At the vdW-DF-cx level, a sheet of HfZrS4 [C2/m] (2 layers) shows an electron affinity χ of 5.4 eV. According to DFT-PBE, a TiTa$_{3}$(010) slab [No. 65] (d$_{slab}$ = 9.3 Å) has a work function φ of 4.7 eV. At the HSE06@PBE level, a 2D form of tungsten sulfoselenide [No. 12] (2L) shows an electron affinity χ of 3.4 eV. At the DFT-PBE level, Hf$_{2}$CN [No. 5] shows an a-axis length of 5.625 Å, a b-axis length of 9.742 Å and a c lattice constant of 5.631 Å. According to DFT-PBE, HfTiC2 [R-3m] has a density of states within about 0.2 eV of the Fermi energy of 0.150 states/eV per atom and an average Fermi velocity of 5.789 10⁵ m/s. At the DFT-PBE level, a neutral Zr-on-Hf antisite in HfZrW4 [F-43m] (24-atom cell) shows an average displacement of first-nearest-neighbor atoms away from the defect site of 0.004 Å and a max. displacement of host atoms of 0.005 Å. At the rSCAN level, the (001) facet of lithium hexafluoroplatinate(IV) [No. 136] (d$_{slab}$ = 18.3 Å) (remark: doubtful: it includes the strain energy of another functional's geometry) shows a surface energy σ of 0.4 J/m^2. At the vdW-DF-cx level, the neutral Hf vacancy (next to 3 C and 3 N) in Hf$_{3}$CN$_{2}$ [No. 164] (24-atom simulation cell, with respect to the elemental phases) (remark: doubtful: it includes the strain energy of another functional's geometry) shows an energy of formation of 5.0 eV. At the PBEsol+SOC level, NbP [P-6m2] shows a density of states within about 0.2 eV of the Fermi energy of 0.307 states/eV per atom and an average Fermi velocity of 2.990 10⁵ m/s. According to PBE0@PBE, a ferroelectric lithium tantalate(11-20) slab [No. 161] (d$_{slab}$ = 10.3 Å) has an ionization energy of 8.3 eV. At the PBE+D3(BJ) level, Sn$_{5}$CdO$_{6}$ [No. 25] shows an a-axis length of 3.840 Å, a b-axis length of 11.41 Å and a c lattice constant of 4.656 Å. At the DFT-PBE level, a sheet of Ge2NI [Pmn21] (1 layer) (remark: doubtful: it includes the strain energy of another functional's geometry) shows a formation energy from the elements of 0.1 eV/atom. At the AM05 level, Mn$_{2}$Na$_{2}$AsSb [No. 99] shows a highest spin moment of any atom of 3.435 Bohr magnetons. At the DFT-PBE level, hafnium germanate [No. 13] shows a static dielectric constant ε$_{0}$ of 15. At the rev-vdW-DF2 level, a rock-salt nickel oxide(110) slab (d$_{slab}$ = 8.6 Å) (remark: doubtful) shows a density of states within about 0.2 eV of the Fermi energy of 0.744 states/eV per atom. At the DFT-PBEsol level, neutral antisite In on the P sublattice in AlInPAs [No. 160] (supercell of 28 atoms) shows an average displacement of first-nearest-neighbor atoms away from the defect site of 0.180 Å and a max. displacement of host atoms of 0.327 Å. According to MACE-MPA-0 (machine-learned potential), a Cu$_{2}$Pt(001) slab [No. 71] (d$_{slab}$ = 11.9 Å) has a surface energy σ of 1.3 J/m^2. At the DFT-PBE level, an AlGaTaSc(110) slab [No. 25] (d$_{slab}$ = 9.4 Å) (remark: doubtful: it includes the strain energy of another functional's geometry) shows a surface energy σ of 1.3 J/m^2. At the DFT (LDA) level, a CuAl2-type FeZr$_{2}$(101) slab (d$_{slab}$ = 10.4 Å) shows a density of states within about 0.2 eV of the Fermi energy of 1.254 states/eV per atom. At the DFT (LDA) level, In$_{2}$AlScO$_{6}$ [No. 8] shows a formation energy from the elements of -2.6 eV/atom. According to DFT-PBE, the (11-20) surface of In2GaAlN4 [P3m1] (6.7 Å film) has a surface energy σ of 1.2 J/m^2. At the DFT-PBE level, a Cu dopant on a Mg site (site 1 of 2) in TiMg$_{2}$GeO$_{6}$ [No. 146] (1 in every 8 substituted) shows a calculated width of the largest electronic gap close to E$_{F}$ of 1.941 eV and a calculated E$_{LUMO}$ − E$_{HOMO}$ of 0.000 eV. According to DFT-PBEsol, the neutral Ni vacancy in Cu$_{2}$Ni [No. 71] (supercell of 27 atoms) (remark: doubtful) has a density of states within about 0.4 eV of the Fermi energy of 0.769 states/eV per atom. According to DFT-r2SCAN, a zinc thiogallate(101) slab [No. 121] (d$_{slab}$ = 9.3 Å) has a surface energy σ of 0.6 J/m^2. At the DFT-r2SCAN level, a B dopant on a C site (next to 3 Si and 1 Ti) in TiSiC$_{2}$ [No. 156] (doped with 6.25% boron) shows a total spin moment m$_{s}$ of the cell of 0.999 Bohr magnetons and a highest spin moment of any atom of 0.323 Bohr magnetons. At the DFT-PBE level, alpha-lithium oxide shows a calculated energy gap of 5.0 eV. Experimentally, it has a band gap of 8.0 eV (single crystal). According to DFT-PBE, a rock-salt zirconium nitride(110) slab (d$_{slab}$ = 11.4 Å) has a mean nearest-neighbour distance of 2.225 Å, a film thickness t from the outermost nuclear positions of 9.563 Å and a minimum nearest-neighbour distance of 2.172 Å. At the DFT-r2SCAN level, GeSi$_{3}$O$_{8}$ [No. 71] shows a calculated width of the largest electronic gap close to E$_{F}$ of 4.326 eV and a calculated E$_{LUMO}$ − E$_{HOMO}$ of 4.326 eV. At the DFT-PBEsol level, an AgNaO(110) slab [No. 139] (d$_{slab}$ = 13.2 Å) shows a mean nearest-neighbour distance of 2.133 Å, a film thickness t from the outermost nuclear positions of 11.09 Å and a minimum nearest-neighbour distance of 2.031 Å. According to DFT-r2SCAN, a (11-20) thin film of CuAl (~8 Å thick ({110} of the parent cubic lattice)) has a work function φ of 4.5 eV. According to PET-OMat-S (machine-learned potential), tin tungstate [No. 109] (remark: doubtful: the cell is unstable against strain in DFT) has a bulk modulus B of 197 GPa. As measured, SnWO4 (Pnna) has a bulk modulus of 73.6 GPa (synchrotron powder XRD in a diamond-anvil cell). According to HSE06@PBE, a Na$_{4}$OBr$_{2}$(001) slab [No. 139] (d$_{slab}$ = 14.5 Å) has an electron affinity χ of 1.7 eV.